First-principles data

TiMo2SnS8 (No. 10) by rVV10 → volume per atom 20.4 Å^3/atom
ZrNb (No. 227) by MACE-MPA-0 (machine-learned potential) → volume per atom 20.5 Å^3/atom
Ca2SiTe4 (I-42m) by PET-MAD-S 1.6 (machine-learned potential) → volume per atom 41.8 Å^3/atom
MoTlOCl4 (No. 5), (100) biaxial strain, ε = -1.5% by r2SCAN+rVV10 → volume per atom 23.2 Å^3/atom
chalcopyrite ZnGeAs2, at 2 gigapascals by r2SCAN meta-GGA → volume per atom 21.9 Å^3/atom [lab value: ZnGeAs2 (I-42d) at ambient pressure: volume 22.40 Å³/atom (diffraction)]
TiSe2 (P21/m) by HSE06 hybrid DFT (remark: doubtful: it relaxed to a cell whose proportions differ from the given one's by over 8%) → volume per atom 24.7 Å^3/atom [lab value: TiSe2 (P-3m1): volume 21.80 Å³/atom (diffraction)]
Lu4PAsBi2 (P2/m) by BEEF-vdW → volume per atom 26.2 Å^3/atom
La5Au (No. 123) by AM05 → volume per atom 31.4 Å^3/atom
GaBPSb (I212121) by MACE-MPA-0 (machine-learned potential) → volume per atom 19.2 Å^3/atom
Zn3Ga2Se6 (R3) by DFT-LDA → volume per atom 22.5 Å^3/atom
CeSH (No. 194) by r2SCAN meta-GGA → volume per atom 17.3 Å^3/atom
NaAlS2 (No. 166) by AM05 → volume per atom 21.3 Å^3/atom
ScRhCuZn (No. 216) by HSE06 hybrid DFT → volume per atom 15.0 Å^3/atom
Lu3HfPd4 (No. 8) by HSE06 hybrid DFT → volume per atom 20.5 Å^3/atom
NbRhSb (No. 216) by r2SCAN-L → volume per atom 20.0 Å^3/atom
Tl3In2P3S3 (No. 25) by PET-OMat-S (machine-learned potential) → volume per atom 29.1 Å^3/atom
NbMo2 (No. 63), at 2 gigapascals by HISS+SOC → volume per atom 16.0 Å^3/atom
Y6Si3TeS2 (No. 12) by DFT (PBEsol) → volume per atom 23.4 Å^3/atom
In4NPSbAs (No. 82) by SG4 → volume per atom 24.8 Å^3/atom
MoNi2 (No. 227) by DFT-LDA → volume per atom 11.5 Å^3/atom
AgCNS (No. 160), under uniaxial strain of +1% in the [1-100] direction by MACE-MPA-0 (machine-learned potential) → volume per atom 23.3 Å^3/atom [lab value: unstrained AgCNS (C2/c): volume 18.00 Å³/atom (293 K, diffraction)]
Mg2CdSe2Te (No. 36), under uniaxial strain of -1% in the [100] direction by r2SCAN meta-GGA → volume per atom 29.1 Å^3/atom
SrCaO2 (P4/mmm), 3 + 3 superlattice by r2SCAN meta-GGA → volume per atom 15.7 Å^3/atom
hexagonal TaB2 by DFT (PBEsol) → volume per atom 9.0 Å^3/atom [lab value: volume 8.98 Å³/atom (diffraction)]